Néel temperature: theory against experiment

FeSiO3 orthopyroxene. Calculations give 23 K with r2SCAN+U. Experiment gives -233 °C, or 40 K (ferrosilite).

olivine FePO4 (Pnma). Calculations give 96 K with r2SCAN+U. Experiment gives 114 K (η (heterosite), magnetic susceptibility) and 125 K (by neutron diffraction, on a powder).

MnAl2O4 spinel. Calculations give 70 K with r2SCAN meta-GGA. Experiment gives 40 K (by polarised neutron diffraction, on a polycrystal).

perovskite KNiF3 (Pm-3m). Calculations give 295 K with r2SCAN linear response, Monte Carlo, 192 K with r2SCAN+U and 192 K with r2SCAN+U fit to orders, Monte Carlo. Experiment gives 245 K (perovskite).

NaOsO3 (Pnma). Calculations give 686 K with r2SCAN meta-GGA and 684 K with r2SCAN linear response, Monte Carlo. In the lab it is 410 K (orthorhombic perovskite).

Rb3CoCl5 (I4/mcm). Calculations give 0.51 K with r2SCAN+U+rVV10. Measurements give 1.14 K (tetragonal, specific heat).

fergusonite GdNbO4. Calculations give 2.1 K with r2SCAN meta-GGA and 2 K with r2SCAN linear response, Monte Carlo. Measurements give 1.67 K.

α-CoSO4. Calculations give 18 K with r2SCAN+U fit to orders, Monte Carlo and 18 K with r2SCAN+U. In the lab it is 15.5 K (α, CrVO4 type).

6H-RbMnCl3. Calculations give 86 K with r2SCAN+U+rVV10. Measurements give 94 K (approximate).

FeGeO3 clinopyroxene. Calculations give 27 K with r2SCAN+U. In the lab it is 45 K (roughly, by neutron diffraction, on a powder) and 51 K (clinopyroxene, upper transition; second antiferromagnetic transition at 14 K, magnetic susceptibility).

monoclinic KCrF3. Calculations give 76 K with r2SCAN+U. In the lab it is 79.5 K (where incommensurate order sets in, from the heat capacity, on a polycrystal).

double perovskite Ba2NiMoO6 (Fm-3m). Calculations give 37 K with r2SCAN+U. Measurements give 64.3 K (for Ni, of the Ni moments, by neutron diffraction, on a powder).

K2Mn3V2O8(OH)2 (C2/m). Calculations give 40 K with r2SCAN+U. Experiment gives 50 K.

Mn2GeO4 (Pnma). Calculations give 44 K with r2SCAN+U. Measurements give 47 K (olivine, highest of three magnetic transitions).

Li2MnSiO4 (Pmn21). Calculations give 7.4 K with r2SCAN+U. Experiment gives 12 K (from the magnetic susceptibility, on a powder).

Ba2YFe3O8 (P4/mmm). Calculations give 715 K with r2SCAN meta-GGA. Experiment gives 660 K.